Q: What does r2SCAN meta-GGA give for CSi$_{5}$ (P$\bar{6}$m2) (+1% (0001) biaxial strain)?
A: The lattice constant a is 3.612 Å, the lattice constant c is 18.02 Å, the density is 2.487 g/cm³, the mean distance to the nearest neighbour is 2.139 Å, the shortest distance from Si to its first shell of neighbours is 1.928 Å and the longest distance from Si to its first shell of neighbours is 2.355 Å.

Q: What does DFT (PBEsol) give for Cd$_{4}$Mg$_{2}$Se$_{3}$Te$_{3}$ (P3m1) (at a pressure of 6 GPa)?
A: The lattice constant a is 4.272 Å, the lattice constant c is 20.93 Å, the density is 5.614 g/cm³, the mean distance to the nearest neighbour is 2.583 Å, the shortest distance from Te to its first shell of neighbours is 2.649 Å and the longest distance from Te to its first shell of neighbours is 2.727 Å.

Q: What does DFT (PBE) give for TlFeO3 (R-3c) (no spin)?
A: The lattice constant a is 5.385 Å, the lattice constant c is 12.92 Å, the density is 9.464 g/cm³ and the mean distance to the nearest neighbour is 2.003 Å.

Task: estimate the PBE+D3(BJ) result for aluminum chloride (C2/m) (-0.75% (001) biaxial strain).
Answer: lattice constant a 5.891 Å, lattice constant b 10.20 Å, lattice constant c 6.184 Å, density 2.507 g/cm³, mean distance to the nearest neighbour 2.324 Å and shortest distance from Cl to its first shell of neighbours 2.324 Å
In the lab, AlCl3 (C2/m) shows a = 5.914, b = 10.234, c = 6.148 Å (diffraction structure refinement, on the paper's own axes). In the lab, unstrained AlCl3 (C2/m) shows a density of 2.44 g/cm³ (given as relative density).

Q: What does DFT (PBEsol) give for MnCoLi$_{6}$N$_{4}$ (I222) (-1.5% (001) biaxial strain) (remark: doubtful)?
A: The lattice constant a is 4.561 Å, the lattice constant b is 4.680 Å, the lattice constant c is 9.413 Å, the density is 3.496 g/cm³, the mean distance to the nearest neighbour is 1.947 Å and the shortest distance from Li to its first shell of neighbours is 1.993 Å.

Task: estimate the DFT (PBE) result for Fe$_{13}$V$_{4}$NdTm (R3m).
Answer: lattice constant a 8.460 Å and lattice constant c 12.54 Å

Q: What does DFT (PBEsol) give for ordered AlP$_{0.8}$As$_{0.2}$ (I$\bar{4}$) (-2% (001) biaxial strain)?
A: The lattice constant a is 8.540 Å, the lattice constant c is 5.623 Å, the density is 2.703 g/cm³, the mean distance to the nearest neighbour is 2.362 Å, the shortest distance from P to its first shell of neighbours is 2.353 Å and the longest distance from P to its first shell of neighbours is 2.359 Å.

Q: What does r2SCAN+D3(BJ) give for Al$_{2}$ZnGeO$_{6}$ (P$\bar{6}$m2) (at a pressure of 3 GPa)?
A: The lattice constant a is 3.113 Å, the lattice constant c is 11.94 Å, the density is 4.774 g/cm³, the mean distance to the nearest neighbour is 1.838 Å, the shortest distance from O to its first shell of neighbours is 1.797 Å and the longest distance from O to its first shell of neighbours is 1.892 Å.

Q: What does DFT (PBE) give for YInGa2N4 (Cm)?
A: The lattice constant a is 10.65 Å, the lattice constant b is 3.190 Å, the lattice constant c is 5.814 Å, the density is 6.747 g/cm³, the mean distance to the nearest neighbour is 2.112 Å and the β of the conventional cell is 96.06 °.

Task: estimate the DFT (PBEsol) result for rock-salt CsCl (Fm-3m).
Answer: lattice constant a 6.900 Å, density 3.404 g/cm³, mean distance to the nearest neighbour 3.450 Å, shortest distance from Cs to its first shell of neighbours 3.450 Å and longest distance from Cs to its first shell of neighbours 3.450 Å
As measured, CsCl (Fm-3m) has a = 6.94 Å (β, NaCl type) and a density of 3.23 g/cm³ (halite type, high-temperature phase).

Q: What does DFT (PBEsol) give for AlGaNP (P3m1) (under uniaxial strain of -3% in the [11$\bar{2}$0] direction)?
A: The lattice constant a is 3.509 Å, the lattice constant c is 5.839 Å, the density is 3.865 g/cm³, the mean distance to the nearest neighbour is 2.023 Å, the shortest distance from Ga to its first shell of neighbours is 2.063 Å and the longest distance from Ga to its first shell of neighbours is 2.335 Å.

Task: estimate the DFT (PBE) result for NiSc$_{3}$Si$_{3}$ (C2/m).
Answer: lattice constant a 9.831 Å, lattice constant b 3.981 Å, lattice constant c 12.81 Å and β of the conventional cell 110.3 °

Q: What does r2SCAN meta-GGA give for Nb$_{3}$Hf$_{3}$C$_{4}$ (P3m1)?
A: The lattice constant a is 3.216 Å, the lattice constant c is 15.79 Å, the density is 10.12 g/cm³, the mean distance to the nearest neighbour is 2.207 Å, the shortest distance from Nb to its first shell of neighbours is 2.169 Å and the longest distance from Nb to its first shell of neighbours is 2.172 Å.

Task: estimate the DFT (PBE) result for L10 GaMn (P4/mmm).
Answer: lattice constant a 2.718 Å, lattice constant c 3.649 Å, density 7.677 g/cm³, mean distance to the nearest neighbour 2.650 Å, shortest distance from Ga to its first shell of neighbours 2.650 Å and longest distance from Ga to its first shell of neighbours 2.718 Å

Q: What does DFT (PBEsol) give for Ba4Ti3O10 (Cmce) (+1.2% uniaxial strain along [010])?
A: The lattice constant a is 5.630 Å, the lattice constant b is 5.703 Å, the lattice constant c is 28.96 Å, the density is 6.093 g/cm³, the mean distance to the nearest neighbour is 2.130 Å and the shortest distance from Ba to its first shell of neighbours is 2.710 Å.

Task: estimate the DFT (PBE) result for MnFePtNi (Pmmm).
Answer: lattice constant a 3.659 Å, lattice constant b 3.776 Å, lattice constant c 3.794 Å, density 11.55 g/cm³, mean distance to the nearest neighbour 2.629 Å and shortest distance from Mn to its first shell of neighbours 2.629 Å

Task: estimate the DFT (PBEsol) result for AlTaO4 (P-421m).
Answer: lattice constant a 4.714 Å, lattice constant c 5.724 Å, density 7.098 g/cm³ and mean distance to the nearest neighbour 1.891 Å
As measured, AlTaO4 (alumotantite, Pbcn) has a density of 7.47 g/cm³.

Q: What does PBE+D3(BJ) give for In$_{2}$PI (R3m) (at a pressure of 1 GPa)?
A: The lattice constant a is 4.156 Å, the lattice constant c is 25.74 Å, the density is 5.014 g/cm³, the mean distance to the nearest neighbour is 2.755 Å, the shortest distance from I to its first shell of neighbours is 3.057 Å and the longest distance from I to its first shell of neighbours is 3.057 Å.

Task: estimate the DFT (PBE) result for γ′-Fe$_{4}$C (under uniaxial strain of -1.5% in the [111] direction).
Answer: lattice constant a 3.780 Å, density 7.241 g/cm³, mean distance to the nearest neighbour 2.043 Å, shortest distance from C to its first shell of neighbours 1.890 Å, longest distance from C to its first shell of neighbours 1.890 Å and mean transverse strain 0.695 %

Task: estimate the DFT (PBE) result for Sc3InN4 (C2/m) (at 6 GPa).
Answer: lattice constant a 10.57 Å, lattice constant b 3.208 Å, lattice constant c 5.536 Å, density 5.487 g/cm³, mean distance to the nearest neighbour 2.223 Å and shortest distance from Sc to its first shell of neighbours 2.202 Å

Q: What does DFT (PBEsol) give for SrCaTi2O6 (I-42m) (-3% biaxial strain in the (001) plane)?
A: The lattice constant a is 5.245 Å, the lattice constant c is 7.982 Å, the density is 4.830 g/cm³, the mean distance to the nearest neighbour is 2.033 Å, the shortest distance from O to its first shell of neighbours is 1.906 Å and the longest distance from O to its first shell of neighbours is 1.996 Å.

Q: What does DFT (PBEsol) give for ordered Hf$_{0.25}$Ti$_{0.75}$Si (Pmmm)?
A: The lattice constant a is 3.677 Å, the lattice constant b is 4.241 Å, the lattice constant c is 7.617 Å, the density is 6.072 g/cm³, the mean distance to the nearest neighbour is 2.628 Å and the shortest distance from Si to its first shell of neighbours is 2.599 Å.

Task: estimate the PBE+D3(BJ) result for GaB$_{3}$N$_{2}$P$_{2}$ (Imm2) (+1.6% (010) biaxial strain).
Answer: lattice constant a 3.049 Å, lattice constant b 14.54 Å, lattice constant c 5.174 Å, density 2.781 g/cm³, mean distance to the nearest neighbour 1.715 Å and shortest distance from N to its first shell of neighbours 1.441 Å

Task: estimate the r2SCAN+rVV10 result for ReCl6 (R-3) (-2% uniaxial strain along [0001]).
Answer: lattice constant a 5.954 Å, lattice constant c 15.92 Å, density 4.067 g/cm³, mean distance to the nearest neighbour 2.283 Å, shortest distance from Cl to its first shell of neighbours 2.283 Å and longest distance from Cl to its first shell of neighbours 2.283 Å

Q: What does r2SCAN meta-GGA give for VNb2TaO8 (Cmm2)?
A: The lattice constant a is 6.700 Å, the lattice constant b is 6.763 Å, the lattice constant c is 6.127 Å, the density is 6.528 g/cm³, the mean distance to the nearest neighbour is 1.997 Å and the shortest distance from V to its first shell of neighbours is 2.030 Å.

Task: estimate the PBE+D3(BJ) result for W$_{3}$TaSe$_{5}$Te$_{3}$ (Pm).
Answer: lattice constant a 5.873 Å, lattice constant b 3.393 Å, lattice constant c 13.12 Å, density 9.593 g/cm³, mean distance to the nearest neighbour 2.589 Å and β of the conventional cell 90.14 °

Task: estimate the r2SCAN meta-GGA result for Y5Pb3 (P63/mcm).
Answer: lattice constant a 9.030 Å, lattice constant c 6.662 Å, density 7.526 g/cm³, mean distance to the nearest neighbour 3.136 Å, shortest distance from Y to its first shell of neighbours 3.101 Å and longest distance from Y to its first shell of neighbours 3.969 Å

Task: estimate the DFT (PBEsol) result for InGa4P4Sb (R3m).
Answer: lattice constant a 4.002 Å, lattice constant c 49.18 Å, density 4.669 g/cm³, mean distance to the nearest neighbour 2.398 Å, shortest distance from In to its first shell of neighbours 2.496 Å and longest distance from In to its first shell of neighbours 2.541 Å

Task: estimate the DFT (PBEsol) result for chalcopyrite-type zinc germanium phosphide.
Answer: lattice constant a 5.426 Å, lattice constant c 10.71 Å, density 4.213 g/cm³, mean distance to the nearest neighbour 2.336 Å, shortest distance from Ge to its first shell of neighbours 2.332 Å and longest distance from Ge to its first shell of neighbours 2.332 Å
In experiments on ZnGeP2 (I-42d), a = 5.467 Å and the density is 4.04 g/cm³ (chalcopyrite, 298 K).

Q: What does PBE+D3(BJ) give for AlB$_{2}$N$_{3}$ (P$\bar{6}$m2) (at a pressure of 4 GPa)?
A: The lattice constant a is 2.675 Å, the lattice constant c is 18.38 Å, the density is 2.642 g/cm³, the mean distance to the nearest neighbour is 1.588 Å, the shortest distance from N to its first shell of neighbours is 1.544 Å and the longest distance from N to its first shell of neighbours is 1.676 Å.

Task: estimate the DFT (PBEsol) result for CdHgTe2 (P-4m2).
Answer: lattice constant a 4.607 Å, lattice constant c 6.488 Å, density 6.851 g/cm³, mean distance to the nearest neighbour 2.815 Å, shortest distance from Hg to its first shell of neighbours 2.822 Å and longest distance from Hg to its first shell of neighbours 2.822 Å

Task: estimate the DFT (PBE) result for tantalum pentoxide (Pmmn) (-2% (100) biaxial strain).
Answer: lattice constant a 3.926 Å, lattice constant b 12.86 Å, lattice constant c 3.827 Å, density 7.593 g/cm³, mean distance to the nearest neighbour 1.936 Å and shortest distance from O to its first shell of neighbours 1.899 Å
In the lab, unstrained Ta2O5 (orthorhombic) shows a density of 8.27 g/cm³.